Simulation summary

Calculations on tetragonal Ag1 Mo1 Ru1 in #107 with PET-OMAD-S (machine-learned potential) yield a bulk elastic modulus of 158 GPa.
Calculations on monoclinic Au1 Pd1 Pt10 in #12 with DFT-PBEsol yield a bulk elastic modulus of 270 GPa.
Calculations on Hg3S2Se in Pmn21 with Stillinger-Weber (force field) yield a bulk elastic modulus of 62 GPa.
Calculations on Zr2Ta3Ir in R-3m with DFT-PBEsol yield a bulk elastic modulus of 192 GPa.
Calculations on hexagonal Cu4 V3 in #191 with DFT-PBEsol yield a bulk elastic modulus of 164 GPa.
Calculations on monoclinic Cd1 Hg1 S4 Zn2 in #8 with DFT-PBEsol yield a bulk elastic modulus of 68 GPa.
Calculations on tetragonal Al4 Ga1 P5 in #82 with PET-OMAD-S+D3(BJ) (machine-learned potential) yield a bulk elastic modulus of 87 GPa.
Calculations on hexagonal C2 In1 Ti4 Zn1 in #187 with PET-OMAD-S (machine-learned potential) yield a bulk elastic modulus of 126 GPa.
With MACE-MPA-0 (machine-learned potential), we obtain for orthorhombic Al6 Fe1 Hf1 Os2 Ti2 in #44 a bulk elastic modulus of 176 GPa.
With DFT-r2SCAN, we obtain for Cr3Si-type Mo3Sn a bulk elastic modulus of 231 GPa.
With DFT-HSE06, we obtain for orthorhombic Ca1 Cu1 Ir1 La1 in #38 a bulk elastic modulus of 62 GPa.
With SevenNet-0 (machine-learned potential), we obtain for chalcopyrite BeGeN2 a bulk elastic modulus of 197 GPa.
Calculations on orthorhombic Ag1 Ba4 Li3 Sb4 in #44 with PET-OMat-S+D3(BJ) (machine-learned potential) yield a bulk elastic modulus of 34 GPa.
With DFT-PBEsol, we obtain for cubic Mo1 O6 Ra2 Y1 in #225 a bulk elastic modulus of 149 GPa.
Calculations on trigonal Mo1 Nb1 Se3 Te1 in #156 with rVV10 yield a bulk elastic modulus of 46 GPa.
Calculations on cubic Al1 Li1 Pd1 Ti1 in #216 with PET-OMAD-S (machine-learned potential) yield a bulk elastic modulus of 117 GPa.
With PET-OMat-S (machine-learned potential), we obtain for Ba4LiZn3Ge4 in I-42m a bulk elastic modulus of 30 GPa.
With PET-OMat-S (machine-learned potential), we obtain for cubic K1 Na2 P1 in #225 a bulk elastic modulus of 22 GPa.
Experiment gives O3 Sn1 Ti1 (R-3) a bulk modulus of 23 GPa (synchrotron powder diffraction in a diamond anvil cell to 19 GPa). With PET-OMAD-S (machine-learned potential), we obtain for monoclinic O3 Sn1 Ti1 in #11 a bulk elastic modulus of 45 GPa.
Calculations on triclinic B2 Ba2 Ca1 S2 Se4 in #2 with DFT-PBEsol yield a bulk elastic modulus of 39 GPa.
Calculations on Ba2ScAuO4 in P4/mmm with DFT (LDA) yield a bulk elastic modulus of 107 GPa.
Calculations on orthorhombic Al2 N1 P1 in #25 with DFT-PBEsol yield a bulk elastic modulus of 100 GPa.
Calculations on orthorhombic Br1 F3 I4 in #44 with HSE06+D3(BJ) yield a bulk elastic modulus of 9 GPa.
Calculations on monoclinic Al1 Ga2 O6 Rb3 in #12 with MACE-MPA-0 (machine-learned potential) yield a bulk elastic modulus of 102 GPa.